Calculated properties

| Crystal | Symmetry | System | Method | Remark | Result | lab value |
|---|---|---|---|---|---|---|
| GeSiCSn | #156 | - | SCAN | doubtful: it includes the strain energy of another functional's geometry | formation energy from the elements 0.47 eV per atom | - |
| InGa₅P₃As₃ | #156 | - | PET-OMat-S+D3(BJ) (machine-learned potential) | - | shear modulus (VRH average) 39.02 GPa; VRH-averaged elastic modulus E 98.61 GPa; second-order elastic constant C11 127.6 GPa; second-order elastic constant C12 43.22 GPa; second-order elastic constant C13 35.13 GPa; second-order elastic constant C33 143.4 GPa | - |
| ordered FeSn₀.₂₅Ge₁.₇₅ | #38 | ε_biax = +2% in the (100) plane | PBEsol | - | DOS near EF (about ±0.4 eV) 0.535 states/eV per atom; electron spin polarization in an energy window around EF -23.46 %; maximum local spin moment 1.336 μB; E_strained − E_unstrained 9.654 meV atom⁻¹; average of the two in-plane principal stresses (tension taken as positive) 5.415 GPa | - |
| ordered Ge₀.₅Si₀.₅C | #187 | - | GW (G0W0@PBEsol) | - | calculated direct band gap 2.237 eV | - |
| ordered WS₁.₂₅Te₀.₇₅ | #8 | - | PBE+D3(BJ) | - | electron effective mass 0.51 m_0 | - |
| CoNi3Si8 | Cmmm | +3% uniaxial strain along [001] | vdW-DF | - | calculated energy gap 0.00 eV | - |
| gallium(II) sulfide | - | two-dimensional (2D) nanosheet, in-plane uniaxial ε = -1.5%, ⊥ shortest lattice translation | HSE06@PBE | - | calculated energy gap 3.30 eV | - |
| ordered Sc₀.₅Al₀.₂₅In₀.₂₅N | #25 | ε_biax = -0.8% in the (001) plane | SevenNet-l3i5 (machine-learned potential) | - | volume per atom 11.2 Å3/atom | - |
| Zr₄CSb₄ | #139 | - | HSE03 | - | calculated energy gap 0.00 eV | - |
| tetra-auricupride (AuCu) | - | under 3 GPa | PBE | - | volume per atom 14.7 Å3/atom | AuCu (P4/mmm) at ambient pressure: volume 14.39 Å³/atom (diffraction) |
| RuMoN₂ | #166 | - | r2SCAN | - | DOS near EF (about ±0.2 eV) 0.696 states/eV per atom; Fermi-surface average of vF 4.610 10⁵ m/s | - |
| rock-salt LaP | Fm-3m | -3% biaxial strain in the (001) plane | PBEsol | - | mass density 5.557 g/cm3; average nearest-neighbour interatomic distance 2.901 Å; distance from lanthanum to the closest atom in its first coordination shell 2.901 Å; largest La–ligand distance in the first coordination shell 3.016 Å; out-of-plane strain normal to (001) 0.871 % | unstrained LaP (cubic, Fm-3m): density 5.18 g/cm³ |
| CdZrCSe | #156 | - | PBE | - | volume per atom 23.1 Å3/atom | - |
| Cu2ClBr | P3m1 | -0.8% biaxial strain in the (0001) plane | PBE | - | electron effective mass 0.18 m_0 | - |
| ordered CdSe₀.₂Te₀.₈ | #82 | uniaxial strain ∥ [110]: +3% | HSE06@PBE | - | calculated energy gap 1.34 eV | unstrained CdSe0.2Te0.8 (alloy, F-43m): band gap 1.43 eV (photoluminescence) |
| Mg3ZnO4 | Pm-3m | +3.6% shear strain between [001] and [110] | PBE+D3(BJ) | - | E_strained − E_unstrained 4.904 meV atom⁻¹; σ_shear 4.726 GPa | - |